Calculated properties

Q: What does TASK give for HgZn3S4 in Pmn21?
A: The theoretical largest eigenvalue gap in the neighborhood of the Fermi level is 2.549 eV and the theoretical energy gap between occupied and unoccupied states is 2.549 eV.

Q: What does r²SCAN give for arsenic incorporated on the selenium sublattice (site 2 of 3) in ZnCd₃SSe₃ in No. 156 (1 out of 12) (remark: doubtful: the moment doesn't fit the electron count, so bands are partly filled on this k-mesh)?
A: The theoretical largest eigenvalue gap in the neighborhood of the Fermi level is 0.600 eV and the theoretical energy gap between occupied and unoccupied states is 0.000 eV.

Q: What does r²SCAN0 give for stannite-type HgCu₂GeS₄?
A: The theoretical largest eigenvalue gap in the neighborhood of the Fermi level is 1.922 eV and the theoretical energy gap between occupied and unoccupied states is 1.922 eV.
Measurements on HgCu2GeS4 (high-temperature orthorhombic, Pmn21) find a band gap of 1.6 eV.

Q: What does r²SCAN give for yttrium incorporated on the barium sublattice in RuBa₃NaO₆ in No. 167 (1 out of 12) (remark: not the ground state)?
A: The theoretical largest eigenvalue gap in the neighborhood of the Fermi level is 1.034 eV and the theoretical energy gap between occupied and unoccupied states is 0.000 eV.

Task: estimate the PBEsol result for ruthenium incorporated on the vanadium sublattice in tetragonal scheelite VBiO₄ (1 out of 4) (remark: doubtful: the moment doesn't fit the electron count, so bands are partly filled on this k-mesh).
Answer: theoretical largest eigenvalue gap in the neighborhood of the Fermi level 0.271 eV and theoretical energy gap between occupied and unoccupied states 0.000 eV

Task: estimate the PBEsol result for phosphorus incorporated on the sulfur sublattice in CoAsS in No. 198 (25% P substitution).
Answer: theoretical largest eigenvalue gap in the neighborhood of the Fermi level 0.444 eV and theoretical energy gap between occupied and unoccupied states 0.000 eV
Measurements on undoped CoAsS (cobaltite, Pca21) find a band gap of 0.5 eV.

Q: What does r²SCAN+rVV10 give for bismuth incorporated on the tin sublattice in a sheet of SnZrHfS₆ (1 out of 4)?
A: The theoretical largest eigenvalue gap in the neighborhood of the Fermi level is 1.249 eV and the theoretical energy gap between occupied and unoccupied states is 0.000 eV.

Q: What does HSE06 give for Te substituting for Cl in GdBi2O4Cl in P4/mmm (1 in 4) (remark: doubtful: the run may have ended in a false, metastable or unconverged electronic or spin state)?
A: The theoretical largest eigenvalue gap in the neighborhood of the Fermi level is 1.495 eV, the theoretical energy gap between occupied and unoccupied states is 0.000 eV and the net spin magnetization integrated over the cell is 28 μB.
When undoped GdBi2O4Cl (P4/mmm) is measured, the band gap is 2.34 eV (powder, diffuse reflectance).

Task: estimate the HSE12 result for Hg₃Cd₅Se₂Te₆ in No. 25.
Answer: theoretical largest eigenvalue gap in the neighborhood of the Fermi level 0.927 eV and theoretical energy gap between occupied and unoccupied states 0.927 eV

Q: What does HSE06 give for Sr3AlO4F in I4/mcm?
A: The theoretical largest eigenvalue gap in the neighborhood of the Fermi level is 5.903 eV and the theoretical energy gap between occupied and unoccupied states is 5.903 eV.

Q: What does TASK give for a neutral aluminum vacancy defect (next to 1 As and 3 P) in Al₈P₆AsSb in No. 38 (supercell of 32 atoms)?
A: The theoretical largest eigenvalue gap in the neighborhood of the Fermi level is 1.657 eV and the theoretical energy gap between occupied and unoccupied states is 0.000 eV.

Task: estimate the GW (G0W0 from r²SCAN) result for a neutral hydrogen vacancy defect (site 2 of 5) in InNH₅OF₄ in No. 2 (supercell of 24 atoms) (remark: doubtful).
Answer: theoretical largest eigenvalue gap in the neighborhood of the Fermi level 5.491 eV

Q: What does DD-r²SCANH give for Na3Ba3PBi2 in P31m?
A: The theoretical largest eigenvalue gap in the neighborhood of the Fermi level is 1.327 eV and the theoretical energy gap between occupied and unoccupied states is 1.327 eV.

Task: estimate the HSE06 result for Ti₂HfBa₃O₉ in No. 38.
Answer: theoretical largest eigenvalue gap in the neighborhood of the Fermi level 4.057 eV and theoretical energy gap between occupied and unoccupied states 4.057 eV

Task: estimate the GW (G0W0 from r²SCAN) result for sulfur incorporated on the bromine sublattice in NbBr₂I₂ in No. 71 (1 out of 12).
Answer: theoretical largest eigenvalue gap in the neighborhood of the Fermi level 1.441 eV and theoretical energy gap between occupied and unoccupied states 1.441 eV

Q: What does HSE06 give for Fe substituting for Sn in chalcopyrite ZnSnAs2 in I-42d (1 in 10) (remark: doubtful: the moment doesn't fit the electron count, so bands are partly filled on this k-mesh)?
A: The theoretical largest eigenvalue gap in the neighborhood of the Fermi level is 0.633 eV, the theoretical energy gap between occupied and unoccupied states is 0.000 eV, the net spin magnetization integrated over the cell is 4.247 μB and the maximum site-projected spin moment is 3.755 μB.
In experiments on undoped ZnSnAs2 (chalcopyrite, I-42d), the band gap is 0.73 eV (at Γ).

Q: What does HSE06 give for silver incorporated on the magnesium sublattice in geikielite (TiMgO₃) (1 out of 8)?
A: The theoretical largest eigenvalue gap in the neighborhood of the Fermi level is 2.600 eV, the theoretical energy gap between occupied and unoccupied states is 1.265 eV, the net spin magnetization integrated over the cell is 1 μB and the maximum site-projected spin moment is 0.528 μB.
As measured, undoped TiMgO3 (geikielite, R-3) has a band gap of 3.7 eV.

Q: What does HSE06 give for sodium incorporated on the magnesium sublattice (site 1 of 3) in β-Mg₂SiO₄ (1 out of 8)?
A: The theoretical largest eigenvalue gap in the neighborhood of the Fermi level is 5.961 eV, the theoretical energy gap between occupied and unoccupied states is 0.000 eV, the net spin magnetization integrated over the cell is 1 μB and the maximum site-projected spin moment is 0.271 μB.
In the lab, undoped Mg2SiO4 (forsterite, Pnma) shows a band gap of 8.7 eV (300 K, normal-incidence specular reflectance).

Task: estimate the HSE06 result for LuGaB2O5N in P1 (close pair).
Answer: theoretical largest eigenvalue gap in the neighborhood of the Fermi level 2.539 eV, theoretical energy gap between occupied and unoccupied states 2.539 eV, net spin magnetization integrated over the cell 2 μB, maximum site-projected spin moment 0.563 μB and energy change ΔE on forming the pair from isolated defects -0.174 eV

Q: What does HSE06 give for a neutral oxygen vacancy defect (next to 1 Ta) in Ta₂FeO₆ in No. 12 (supercell of 36 atoms) (remark: doubtful)?
A: The theoretical largest eigenvalue gap in the neighborhood of the Fermi level is 1.092 eV.

Q: What does PBEsol give for Ag4CdGe2S7 in Cc?
A: The theoretical largest eigenvalue gap in the neighborhood of the Fermi level is 0.636 eV and the theoretical energy gap between occupied and unoccupied states is 0.636 eV.

Q: What does HSE06 give for arsenic incorporated on the sulfur sublattice (site 3 of 3) in ordered PbS₀.₅Se₀.₅ in No. 8 (11.1% As substitution)?
A: The theoretical largest eigenvalue gap in the neighborhood of the Fermi level is 0.624 eV and the theoretical energy gap between occupied and unoccupied states is 0.000 eV.
Measurements on undoped PbS0.5Se0.5 (alloy, Fm-3m) find a band gap of 0.33 eV (300 K).

Q: What does HSE06 give for nitrogen incorporated on the oxygen sublattice in In₂Rb₂As₂O in No. 12 (1 out of 4)?
A: The theoretical largest eigenvalue gap in the neighborhood of the Fermi level is 1.155 eV, the theoretical energy gap between occupied and unoccupied states is 1.155 eV, the net spin magnetization integrated over the cell is 1 μB and the maximum site-projected spin moment is 0.560 μB.

Task: estimate the r²SCAN+rVV10 result for a neutral magnesium vacancy defect in Al₂MgSe₄ in No. 82 (supercell of 35 atoms).
Answer: theoretical largest eigenvalue gap in the neighborhood of the Fermi level 2.895 eV and theoretical energy gap between occupied and unoccupied states 0.000 eV

Q: What does LDA give for Zr substituting for Sn in Ca2SnO4 in Pbam (1 in 4)?
A: The theoretical largest eigenvalue gap in the neighborhood of the Fermi level is 2.783 eV and the theoretical energy gap between occupied and unoccupied states is 2.783 eV.
In the lab, undoped Ca2SnO4 (Pbam) shows a band gap of 5.05 eV.

Q: What does DD-r²SCANH give for selenium incorporated on the oxygen sublattice (next to 4 Ta) in Ta₆Mg₃O₁₁ in No. 164 (1 out of 22)?
A: The theoretical largest eigenvalue gap in the neighborhood of the Fermi level is 1.118 eV and the theoretical energy gap between occupied and unoccupied states is 1.118 eV.

Q: What does HSE06 give for chromium incorporated on the tin sublattice in ordered chalcopyrite SnZnP₂ (1 out of 8)?
A: The theoretical largest eigenvalue gap in the neighborhood of the Fermi level is 0.720 eV, the theoretical energy gap between occupied and unoccupied states is 0.720 eV, the net spin magnetization integrated over the cell is 2 μB and the maximum site-projected spin moment is 2.758 μB.
Measurements on undoped SnZnP2 (I-42d) find a band gap of 1.69 eV (295 K, band-to-band photoluminescence).

Task: estimate the M08-SO result for S in No. 154.
Answer: theoretical largest eigenvalue gap in the neighborhood of the Fermi level 5.814 eV and theoretical energy gap between occupied and unoccupied states 5.814 eV
As measured, S (Fddd) has a band gap of 2.65 eV (direct).

Q: What does EV93 give for SrCa4S5 in C2/m?
A: The theoretical largest eigenvalue gap in the neighborhood of the Fermi level is 2.912 eV and the theoretical energy gap between occupied and unoccupied states is 2.912 eV.

Q: What does r²SCAN give for fluorine incorporated on the oxygen sublattice (site 7 of 7) in Zr₂La₂GeO₉ in No. 12 (1 out of 18)?
A: The theoretical largest eigenvalue gap in the neighborhood of the Fermi level is 4.367 eV and the theoretical energy gap between occupied and unoccupied states is 0.000 eV.

Task: estimate the HSE06 result for hafnium incorporated on the zirconium sublattice in ZrCs₂Se₃ in No. 63 (1 out of 4).
Answer: theoretical largest eigenvalue gap in the neighborhood of the Fermi level 2.267 eV and theoretical energy gap between occupied and unoccupied states 2.267 eV

Task: estimate the HSE06 result for cesium incorporated on the rubidium sublattice in RbHS in No. 160 (1 out of 12).
Answer: theoretical largest eigenvalue gap in the neighborhood of the Fermi level 4.253 eV and theoretical energy gap between occupied and unoccupied states 4.253 eV